{"compound": "ordered Si0.5Ge0.5", "space_group": "P3m1, trigonal", "system": "substitutional C on the Ge site (site 3 of 6), 1 of 18 replaced", "method": "LDA", "a [angstrom]": 3.834, "unit-cell edge length c [angstrom]": 18.99, "⟨d⟩ from the doped site to its 4 NNs [angstrom]": 1.976, "relative variation of the volume per atom [%]": -3.627}
{"compound": "GeSSe", "space_group": "P-3m1, trigonal", "method": "r2SCAN+D3(BJ)", "a [angstrom]": 3.500, "unit-cell edge length c [angstrom]": 12.03}
{"compound": "K2Au3", "space_group": "Immm, orthorhombic", "method": "PBEsol", "a [angstrom]": 4.836, "length of lattice vector b [angstrom]": 5.445, "unit-cell edge length c [angstrom]": 10.03, "volumetric mass density [g cm⁻³]": 8.411, "average nearest-neighbor distance [angstrom]": 2.972, "minimum interatomic distance [angstrom]": 2.684, "lab value": "a = 4.875, b = 5.545, c = 10.004 Å (diffraction, on the paper's own axes)"}
{"compound": "YIrC2", "space_group": "Amm2, orthorhombic", "method": "PBE", "a [angstrom]": 3.595, "length of lattice vector b [angstrom]": 4.632, "unit-cell edge length c [angstrom]": 6.550, "volumetric mass density [g cm⁻³]": 9.291, "average nearest-neighbor distance [angstrom]": 1.877, "minimum interatomic distance [angstrom]": 1.371}
{"compound": "TiAl3", "space_group": "C2/m, monoclinic", "method": "PBE", "a [angstrom]": 5.510, "length of lattice vector b [angstrom]": 5.511, "unit-cell edge length c [angstrom]": 8.785}
{"compound": "InGaO3", "space_group": "Cm, monoclinic", "system": "substitutional Si on the In site (6-fold site), 1 of 6 replaced", "method": "PBEsol", "a [angstrom]": 12.63, "length of lattice vector b [angstrom]": 3.182, "unit-cell edge length c [angstrom]": 6.097, "⟨d⟩ from the doped site to its 6 NNs [angstrom]": 1.830, "relative variation of the volume per atom [%]": -1.850}
{"compound": "alpha-quartz SiO2", "space_group": "P3221", "method": "r2SCAN", "a [angstrom]": 4.926, "unit-cell edge length c [angstrom]": 5.423, "lab value": "a = 4.98, c = 5.46 Å (diffraction)"}
{"compound": "Ti", "space_group": "Fm-3m, cubic", "system": "substitutional Hf impurity, 1 of 27 replaced", "method": "PBEsol", "a [angstrom]": 4.072, "⟨d⟩ from the doped site to its 12 NNs [angstrom]": 2.913, "relative variation of the volume per atom [%]": 1.114}
{"compound": "ordered Sn0.5Ge0.5O2", "space_group": "P21/c, monoclinic", "method": "PBE", "a [angstrom]": 5.541, "length of lattice vector b [angstrom]": 4.693, "unit-cell edge length c [angstrom]": 5.556, "volumetric mass density [g cm⁻³]": 6.351, "average nearest-neighbor distance [angstrom]": 1.936, "conventional unit cell angle β [degrees]": 112.5}
{"compound": "CuAl2-type CrSb2", "space_group": "I4/mcm, tetragonal", "method": "PBE", "a [angstrom]": 6.535, "unit-cell edge length c [angstrom]": 5.761}
{"compound": "Nb2WCrN2", "space_group": "P4mm", "method": "PBE", "a [angstrom]": 3.065, "unit-cell edge length c [angstrom]": 7.606}
{"compound": "xenotime YPO4", "space_group": "I41/amd, tetragonal", "method": "r2SCAN", "a [angstrom]": 6.904, "unit-cell edge length c [angstrom]": 6.026, "lab value": "a = 6.88, c = 5.98 Å (xenotime, zircon type)"}
{"compound": "ordered Sn0.5Ge0.25Si0.25", "space_group": "P3m1, trigonal", "method": "PBEsol", "a [angstrom]": 4.253, "unit-cell edge length c [angstrom]": 14.13}
{"compound": "GeSi2N4", "space_group": "Pm", "method": "PBE", "a [angstrom]": 7.808, "length of lattice vector b [angstrom]": 2.988, "unit-cell edge length c [angstrom]": 7.818}
{"compound": "VSi3C4", "space_group": "P3m1, trigonal", "method": "PBE", "a [angstrom]": 3.100, "unit-cell edge length c [angstrom]": 10.37, "volumetric mass density [g cm⁻³]": 3.526, "average nearest-neighbor distance [angstrom]": 1.901, "minimum interatomic distance [angstrom]": 1.888}
{"compound": "In2AlAsSb2", "space_group": "P3m1, trigonal", "system": "substitutional Si on the In site (next to 4 Sb), x_Si = 25%", "method": "PBEsol", "a [angstrom]": 4.412, "unit-cell edge length c [angstrom]": 10.54, "⟨d⟩ from the doped site to its 4 NNs [angstrom]": 2.618, "relative variation of the volume per atom [%]": -2.932}